| Crystal | Space group | System | experiment | Theory | Remark | Result |
|---|---|---|---|---|---|---|
| calcium germanide (CaGe$_{2}$) | P6$_{3}$mc | - | - | DFT-PBEsol | - | lattice constant a 3.993 Å; lattice constant c 10.04 Å; density 4.438 g/cm³; mean distance to the nearest neighbour 2.684 Å; shortest distance from Ge to its first shell of neighbours 2.542 Å; longest distance from Ge to its first shell of neighbours 2.542 Å |
| ordered Cd$_{0.5}$Hg$_{0.5}$Te | P3m1 | under biaxial strain of +1% in the (0001) plane | - | DFT-HSE06 | - | computed smallest direct gap 0.320 eV |
| ordered W$_{0.25}$Mo$_{0.75}$S$_{2}$ | Pmm2 | - | - | GFN1-xTB (tight binding) | doubtful: it relaxed to a cell whose proportions differ from the given one's by over 8% | hole mass (harmonic mean over directions) 0.943 m_e; shear modulus (Hill average) 27.92 GPa; Young's modulus (Hill average) 71.80 GPa; Poisson's ratio (Hill average) 0.286 |
| aluminum arsenide (AlAs) | - | (110) in-plane biaxial strain of -4.5%, no out-of-plane cell relaxation | - | DFT-PBEsol | - | energy relative to the unstrained cell 55.58 meV/atom; mean in-plane stress, positive in tension -9.327 GPa |
| BiSbSe$_{3}$ | - | ultrathin sheet, biaxial in-plane strain ε = +3% | - | HSEsol | - | ionization energy 6.18 eV |
| Pb$_{2}$Sn$_{4}$Se$_{3}$Te$_{3}$ | P2/m | under biaxial strain of -3.6% in the (001) plane | - | DFT-HSE06 | - | computed band gap 0.00 eV |
| ordered SnBr$_{0.5}$I$_{1.5}$ | P3m1 | - | - | SevenNet-l3i5+D3(BJ) (machine-learned potential) | - | lowest optical phonon at the zone centre (negative if imaginary) 13.55 cm⁻¹ |
| calcium indium arsenide (Ca$_{3}$In$_{2}$As$_{4}$) | Pnnm | under biaxial strain of +1.5% in the (010) plane | - | DFT-PBEsol | - | volume 25.6 Å³/atom |
| hafnium tin oxide (HfSn$_{3}$O$_{8}$) | P2/m | - | - | LAK | - | computed band gap 2.59 eV |
| lithium gallium oxide (LiGaO$_{2}$) | Cmmm | - | LiGaO2 (orthorhombic, Pna21): band gap 5.6 eV | mBJ | - | computed band gap 5.01 eV |
| ordered Sn$_{0.25}$Ge$_{0.75}$ | P$\bar{3}$m1 | under biaxial strain of -0.8% in the (0001) plane | - | DFT-PBEsol | - | volume 25.4 Å³/atom |
| SrFCl | P6$_{3}$/mmc | lattice parameters set to SrFBr values | - | SevenNet-l3i5 (machine-learned potential) | - | lowest optical phonon at the zone centre (negative if imaginary) -36.19 cm⁻¹ |
| BaPbPI | Pmm2 | - | - | PBE0 | - | computed smallest direct gap 2.130 eV |
| platinum cobalt silicide (PtCoSi$_{2}$) | Pmc2$_{1}$ | [100] axis strained uniaxially by -1.2% | - | DFT-PBEsol | - | density of states within about 0.2 eV of the Fermi level 0.261 states/eV per atom |
| indium telluride (InTe) | R3m | under biaxial strain of +1.2% in the (0001) plane | unstrained InTe (Fm-3m): volume 29.22 Å³/atom (diffraction) | PBE+D3(BJ) | - | volume 35.3 Å³/atom |
| intermetallic Zr$_{2}$Ag | I4/mmm | - | - | LDA (VWN) | - | density of states within about 0.2 eV of the Fermi level 0.639 states/eV per atom; mean Fermi velocity 4.065 10⁵ m/s |
| Fe6PtAu | P4/mmm | - | - | optB88-vdW | - | net moment 1.98 μB/atom |
| AgGaOTe | R3m | at 8 GPa | - | DFT (LDA) | - | lattice constant a 3.046 Å; lattice constant c 23.73 Å; density 8.396 g/cm³; mean distance to the nearest neighbour 2.416 Å; change in volume -10.84 % |
| HfTi2IrSi4 | Pm | - | - | DFT-PBE | - | density of states within about 0.2 eV of the Fermi level 0.505 states/eV per atom |
| ScBi2FeO6 | R3 | +2.25% biaxial strain in the (0001) plane | - | LDA+U | not the ground state | net moment 0.50 μB/atom |
| vanadium platinum nickel silicide (V$_{2}$PtNiSi$_{2}$) | R3m | - | - | DFT-PBEsol | - | density of states within about 0.2 eV of the Fermi level 0.928 states/eV per atom; spin polarisation near the Fermi level 87.69 %; largest spin moment on one atom 1.180 μB |
| strontium titanium manganese oxide (Sr$_{2}$TiMnO$_{6}$) | P4/mmm | - | - | PET-OMat-S (machine-learned potential) | not the ground state | lowest optical phonon at the zone centre (negative if imaginary) -37.26 cm⁻¹ |
| magnesium yttrium gallium oxide (MgYGaO$_{4}$) | I4mm | - | - | DFT-PBEsol | - | energy of formation -2.55 eV/atom |
| lanthanum manganese iron oxide (La$_{2}$MnFeO$_{6}$) | R$\bar{3}$ | [0001] axis strained by +2%, remaining dimensions unchanged | - | PET-OMat-S (machine-learned potential) | not the ground state | energy relative to the unstrained cell 3.526 meV/atom; uniaxial stress, positive in tension 4.498 GPa |
| Hf$_{3}$GeSn$_{2}$ | P$\bar{6}$m2 | - | - | rev-vdW-DF2 | - | volume 22.9 Å³/atom |
| W$_{2}$Mo$_{2}$Se$_{7}$Te | P3m1 | - | - | GFN1-xTB (tight binding) | - | bulk modulus 54 GPa |
| rutile TiO2 | P42/mnm | - | - | DFT-PBEsol | doubtful | lowest optical phonon at the zone centre (negative if imaginary) 83.69 cm⁻¹ |
| ordered Hf$_{0.5}$Ti$_{0.5}$O$_{2}$ | P2$_{1}$/m | at 3 GPa | - | GLLB-SC | - | hole mass (harmonic mean over directions) 1.761 m_e |
| GeSi$_{2}$O$_{6}$ | C222 | (010) in-plane biaxial strain of +1.6%, no out-of-plane cell relaxation | - | DFT-PBEsol | - | mean electron mass 0.53 m_e |
| PbGeSSe | Pm | under biaxial strain of +1.2% in the (001) plane | - | PBE0 | - | computed band gap 1.88 eV |
| TaGe | F-43m | - | - | DFT-PBE | - | density of states within about 0.2 eV of the Fermi level 0.829 states/eV per atom; mean Fermi velocity 3.787 10⁵ m/s |
| ordered InP$_{0.8}$As$_{0.2}$ | R3m | - | - | PBE+D3 | - | volume 26.7 Å³/atom |